First-principles data

Formula, Space group, System, lab value, Method, Remark, Result
CaPbTi2O6, "P4mm, no. 99", "neutral antisite lead on the titanium sublattice (Pb_Ti) (site 1 of 2), 40-atom host supercell", -, PBEsol, -, calculated maximum bandgap in the neighbourhood of the Fermi energy 1.956 eV; calculated E_gap (HOMO-LUMO) 1.956 eV
GeSi2C2Sn(010), "Cm, no. 8", 6.9 Å slab, -, vdW-DF-C09, doubtful: it includes the strain energy of another functional's geometry, γ_surf 1.59 J m⁻²
Cu3Se2, Cm, "Te substituting for Se, 1 in 12", -, PBE, -, a 9.107 Å; cell length b 9.044 Å; cell parameter along the c axis 4.410 Å; average distance from the dopant site to its 6 nearest neighbors 2.612 Å; relative change in volume per atom 1.442 %
Sr2ZrTiO6, "I4/m, no. 87", -, -, B3LYP, -, calculated minimum direct band gap 4.633 eV
WMoP3As, Cm, "Se substituting for As, 16.7% Se", -, AM05, -, density of states N(E) averaged over approximately EF ± 0.4 eV 0.379 states/eV per atom
ε-Ag3Sn(100), -, 4.8 Å slab, -, r2SCAN+rVV10, -, density of states N(E) averaged over approximately EF ± 0.2 eV 0.475 states/eV per atom
HfTiZr2O8, "C222, no. 21", "yttrium substitutional on zirconium (Y_Zr), site fraction 1/6", -, r2SCAN, -, a 5.634 Å; cell length b 10.48 Å; cell parameter along the c axis 5.587 Å; average distance from the dopant site to its 6 nearest neighbors 2.237 Å; relative change in volume per atom 1.723 %
MnP-type nickel germanide, -, -, volume 13.40 Å³/atom (diffraction), PBEsol, -, volume 13.1 Å³ per atom